With DD-r²SCANH, we obtain for orthorhombic AlS in Pnnm, orthorhombic a calculated direct band gap of 3.133 eV. With HSE06, we obtain for InGa3N4 in P-4m2 (+1.5% uniaxial strain along [100]) a calculated direct band gap of 1.977 eV. When In0.25Ga0.75N (alloy, wurtzite, P63mc) is measured, the band gap is 2.71 eV (film, spectroscopic ellipsometry). With HSE06, we obtain for trigonal SiS2 in P3221, trigonal a calculated direct band gap of 3.705 eV. Calculations on MgGa2Se4 in Fd-3m (on the lattice of MgSc2Se4) with SCAN yield a calculated direct band gap of 0.754 eV. In experiments on unstrained MgGa2Se4 (defect chalcopyrite-like, tetragonal, I-4), the band gap is 2.96 eV (powder, 300 K, UV-Vis-NIR diffuse reflectance). Calculations on tetragonal ordered In0.25Al0.75Sb in P-4m2, tetragonal (in the unit cell of GaAl3Sb4) with HSE06@PBE yield a calculated direct band gap of 1.652 eV. With HSE06, we obtain for rhombohedral ordered In0.4Al0.6As0.4Sb0.6 in R3m, rhombohedral (biaxially strained by -1.5% in the (0001) plane) a calculated direct band gap of 1.012 eV, a strain energy per atom of 5.227 meV/atom and an average in-plane stress (tensile positive) of -1.966 GPa. Calculations on tetragonal ordered K0.25Rb0.75AgSe in I4mm, tetragonal (shear strain of +1.8% between the [001] and [110] directions) with HSE06 yield a calculated direct band gap of 1.388 eV, a strain energy per atom of 0.312 meV/atom and a shear component of the stress tensor of 0.197 GPa. Calculations on triclinic NO2 in P-1, triclinic (under 2 GPa) with optPBE-vdW yield a calculated direct band gap of 2.185 eV. Calculations on orthorhombic Ga2BP3 in Imm2, orthorhombic with ωB97X yield a calculated direct band gap of 6.762 eV. With r2SCAN, we obtain for monoclinic AlNbO4 in P21/c, monoclinic a calculated direct band gap of 2.240 eV. Calculations on monoclinic ordered Mg0.5Hg0.5Te0.5Se0.5 in Cm, monoclinic with B1WC yield a calculated direct band gap of 1.329 eV. With HSE06, we obtain for tetragonal LaOBr in P4/nmm, tetragonal (under 0.5 GPa) a calculated direct band gap of 5.353 eV. When LaOBr (P4/nmm) at ambient pressure is measured, the optical gap is 5.35 eV (powder, diffuse reflectance edge). With PBEsol, we obtain for Rb2HfFBr5 in I4mm a calculated direct band gap of 3.068 eV. Calculations on trigonal Sn4TiS4Se6 in P3m1, trigonal (under 1 GPa) with r2SCAN yield a calculated direct band gap of 0.623 eV. Calculations on cubic BaSiF6 in Fm-3m, cubic with HSE06 yield a calculated direct band gap of 9.068 eV. Calculations on hexagonal RbBrCl2 in P63/mmc, hexagonal with HSE06 yield a calculated direct band gap of 3.800 eV.